1. kagome metal CsTi3Bi5: r2SCAN+D4 incompressibility 29 GPa
2. 312 MAX phase Ti3GeC2: r2SCAN+D4 elastic stiffness constant C33 357 GPa, elastic stiffness constant C44 143 GPa, elastic stiffness constant C66 142 GPa
3. HgCr2Se4 (Fd-3m): AM05 lattice parameter a 10.716 angstrom [measured: a = 10.753 Å (spinel, 298 K)]
4. tetragonal CeCu2Si2 (I4/mmm): vdW-DF-cx spin moment of cerium 0.00 μ_B [measured: ordered moment = 0.1 μB (for Ce, spin-density wave, stoichiometric, approximate, neutron scattering)]
5. orthorhombic Sr2Co2O5 (Ima2): DFT-PBEsol average volume per atom 12.6 Å3/atom [measured: volume = 13.36 Å³/atom (diffraction)]
6. omeiite (OsAs2) (Pnnm): HSE06+D3 lattice parameter a 5.356 angstrom, cell parameter along the b axis 6.130 angstrom, lattice parameter c 2.963 angstrom [measured: a = 5.412, b = 6.19, c = 3.013 Å (on the paper's own axes)]
7. Ce3Pd3Bi4 (I-43d): DFT (LDA) net magnetization 0.00 Bohr magnetons per atom
8. CsCl-type TlI (Pm-3m): DFT-HSE06 lattice parameter a 4.261 angstrom [measured: a = 4.198 Å (CsCl type)]
9. monoclinic NaLiHSiB3O8 (P2_1/c): r2SCAN0 elastic stiffness constant C33 135 GPa, elastic stiffness constant C44 34.8 GPa, elastic stiffness constant C66 30.8 GPa
10. BaCoF4 (Cmc21): r2SCAN0 lattice parameter a 4.172 angstrom, cell parameter along the b axis 14.519 angstrom, lattice parameter c 5.854 angstrom [measured: a = 4.217, b = 14.657, c = 5.866 Å (296 K, diffraction, on the paper's own axes)]
11. Tl2Hg3Se4 (C2/c): MS2 lattice parameter a 12.064 angstrom, cell parameter along the b axis 6.940 angstrom, lattice parameter c 13.368 angstrom, lattice parameter β 116.36 degrees
12. monoclinic NaAsS2 (P2_1/c), at the r²SCAN equilibrium geometry: CAM-B3LYP calculated band gap 4.64 eV [measured: band gap = 2.23 eV]
13. SbSeI (Pnma): HSEsol frequency of the highest optical mode at Γ with LO–TO splitting 231 cm-1
14. K2Mn(SO4)2·2H2O (P-1), on the r2SCAN+U structure: PBE0 calculated band gap 6.66 eV
15. CdCl2-type NiCl2 (R-3m): DFT-r2SCAN (remark: in its own antiferromagnetic order) net magnetization 0.00 Bohr magnetons per atom
16. trippkeite CuAs2O4: rev-vdW-DF2 net magnetization 0.14 Bohr magnetons per atom [measured: net moment = 0.15 μB/atom (at 1.85 K, by SQUID magnetometry, on randomly oriented crystals)]
17. vacancy-ordered double perovskite Cs2TeBr6: DFT-r2SCAN lattice parameter a 11.078 angstrom [measured: a = 10.916 Å (single crystal, 293 K, single-crystal X-ray diffraction)]
18. orthorhombic Mn2SiO4 (Pnma): optB88-vdW average volume per atom 11.6 Å3/atom [measured: volume = 11.62 Å³/atom (diffraction)]
19. orthorhombic CrAs (Pnma): revTPSS enthalpy of formation -0.24 eV atom⁻¹
20. orthorhombic Sr2SnS3F2 (Pnma), at the r²SCAN equilibrium geometry: DFT-HSE06 calculated band gap 3.21 eV [measured: Sr2SnS3F2 (orthorhombic): band gap = 3.06 eV]
21. rutile NiF2 (P4_2/mnm): BEEF-vdW lattice parameter a 4.766 angstrom, lattice parameter c 3.132 angstrom [measured: a = 4.651, c = 3.084 Å (tetragonal)]
22. infinite-layer LaNiO2: PBE0 elastic stiffness constant C33 272 GPa, elastic stiffness constant C44 37.7 GPa, elastic stiffness constant C66 91.8 GPa
23. Tl4Nb2S11 (P-1): HSE06, corrected for spin-orbit coupling calculated direct gap Eg^dir 2.08 eV
24. rock-salt MgO: r2SCANh average volume per atom 9.2 Å3/atom [measured: volume = 9.34 Å³/atom (diffraction)]
25. santarosaite (CuB2O4): PBE0 static dielectric constant 5.8 [measured: static permittivity = 5.3 (tetragonal, ceramic, 293 K, terahertz time domain spectroscopy)]
26. monoclinic Rb4Ge(P2S6)2 (C2/c): revPBE (remark: it relaxed far from the starting structure) calculated direct gap Eg^dir 2.35 eV
27. cubic perovskite KTaO3: BLYP average volume per atom 13.3 Å3/atom [measured: volume = 12.69 Å³/atom (298 K, diffraction)]
28. D024 HfPd3 (P6_3/mmc): rVV10 lattice parameter a 5.705 angstrom, lattice parameter c 9.364 angstrom [measured: a = 5.593, c = 9.193 Å (D0_24)]
29. galenobismutite (PbBi2S4): OFR2 isotropic shear modulus 25.2 GPa, E_iso 63.7 GPa, aggregate Poisson's ratio 0.265, elastic stiffness constant C11 56.6 GPa, elastic stiffness constant C12 33.2 GPa, elastic stiffness constant C13 19.1 GPa
30. tetragonal SrFe2As2 (I4/mmm): revPBE+D3 spin moment of iron 1.70 μ_B [measured: ordered moment = 0.94 μB (for Fe)]
31. cubic GdAl2 (Fd-3m): AM05 spin moment of gadolinium 7.12 μ_B
32. CdI2-type GeI2 (P-3m1): vdW-DF-cx average volume per atom 34.8 Å3/atom [measured: GeI2 (P-6m2): volume = 32.94 Å³/atom (diffraction)]